| formula | symmetry | method | theoretical minimum direct energy gap [eV] | lab value |
|---|---|---|---|---|
| rutile SnO2 | P42/mnm | DD-r2SCANH | 3.708 | band gap 3.6 eV (300 K, optical) |
| SrMgS2O8 | P-3m1 | PBEsol+D3(BJ) | 5.795 | - |